DFT results

crystal & space group & case & functional & remark & result & observed \\
\hline
tetragonal CaPtLi$_{2}$ & P4/mmm & on the lattice of CaPtAu2 & BLYP & without LO-TO splitting & top optical phonon 378 cm-1 & - \\
trigonal CsSnTlCl$_{6}$ & P312 & - & r2SCAN+SOC & - & energy of formation -1.3 eV/atom & - \\
monoclinic Gd$_{3}$Cu$_{2}$AgO$_{6}$ & C2/m & - & HSE06 & doubtful & mean electron mass 0.63 m_e & - \\
trigonal ordered Ge$_{0.75}$Si$_{0.25}$ & P3m1 & -2% biaxial strain in the (0001) plane & PET-OMat-S (machine-learned potential) & - & volume 22 Å³/atom & - \\
rock-salt zirconium nitride & - & +4.5% shear strain between [001] and [110] & rSCAN & doubtful & energy relative to the unstrained cell 8.696 meV/atom & - \\
orthorhombic Pt$_{2}$CuIn & Pmmm & - & AM05 & - & energy of formation -0.3 eV/atom & - \\
monoclinic ordered Cs$_{0.75}$Rb$_{0.25}$Br$_{2}$ & Cm & - & HSE06 & - & highest zone-centre vibration of the computed cell 230.0 cm⁻¹; energy of mixing from CsBr2 and RbBr2 in the C2/m structure 1.845 meV/atom & - \\
tetragonal tin ditelluride & I4/mmm & - & r2SCAN+SOC & - & density of states within about 0.2 eV of the Fermi level 0.602 states/eV per atom & - \\
WSi & P213 & - & PBEsol & - & energy of formation -0.3 eV/atom & - \\
monoclinic Mg$_{5}$NiO$_{6}$ & C2/m & - & r2SCAN+rVV10 & - & hole mass (harmonic mean over directions) 1.518 m_e; largest spin moment on one atom 1.665 μB & - \\
monoclinic Bi$_{3}$ScS$_{3}$Te$_{3}$ & Pm & - & MS-B86bl & - & computed band gap 1.0 eV & - \\
cubic TaRuNi$_{4}$ & F$\bar{4}$3m & - & LDA & - & net moment 0.2 μB/atom & - \\
tetragonal ordered In$_{0.2}$Ga$_{0.4}$Al$_{0.4}$As & I$\bar{4}$m2 & +3% uniaxial strain along [110] & PBEsol & - & lowest optical phonon at the zone centre (negative if imaginary) 49.29 cm⁻¹ & - \\
hexagonal CuAgAl$_{2}$O$_{4}$ & P$\bar{6}$m2 & 1 + 1 superlattice & r²SCAN & - & volume 10 Å³/atom & - \\
cristobalite-type BPO4 & I-4 & - & LDA & - & volume 10 Å³/atom & volume = 10.38 Å³/atom (diffraction) \\
RbMgRhH6 & F-43m & - & MACE-MPA-0 (machine-learned potential) & - & volume 12 Å³/atom & - \\
tetragonal SrRhSn & P4/nmm & - & MACE-MPA-0 (machine-learned potential) & - & elastic constant C44 21.67 GPa; Poisson's ratio (Hill average) 0.273; longitudinal speed of sound in a polycrystal 3.256 km/s; transverse speed of sound in a polycrystal 1.818 km/s; elastic Debye temperature 200.0 K & - \\
tetragonal ScAu$_{2}$Si$_{2}$ & I4/mmm & - & vdW-DF-C09 & - & volume 18 Å³/atom & - \\
cubic MgRuPdIn & F$\bar{4}$3m & -1.6% biaxial strain in the (111) plane & PET-OMAD-S (machine-learned potential) & - & volume 15 Å³/atom & - \\
tetragonal MnNi$_{2}$CuN & P4/mmm & - & optB86b-vdW & not the ground state & net moment 0.7 μB/atom & - \\
Au2Cu3AgIn2 & C222 & - & vdW-DF2 & - & energy of formation 0.0 eV/atom & - \\
BaSrZn2Sn2 & P-3m1 & - & HSE06 & - & computed band gap 0.0 eV & - \\
orthorhombic ScMgAl & Imma & - & HSE06 & - & volume 20 Å³/atom & - \\
monoclinic Ta$_{8}$Zr$_{3}$Nb & C2/m & - & PBEsol & - & density of states within about 0.4 eV of the Fermi level 1.379 states/eV per atom; shear modulus (Hill average) 49.82 GPa; Young's modulus (Hill average) 135.3 GPa; highest zone-centre vibration of the computed cell 176.4 cm⁻¹; energy of mixing from Ta2Nb and Ta2Zr in the I4/mmm structure 19.18 meV/atom; Poisson's ratio (Hill average) 0.358 & - \\